DFT results

- K2NaAlF6 [Fm-3m], -1% biaxial strain in the (111) plane: GGA-PBEsol atomic volume 13.2 Å^3/atom; vs expt.: unstrained K2NaAlF6 (Fm-3m): volume 13.36 Å³/atom (diffraction)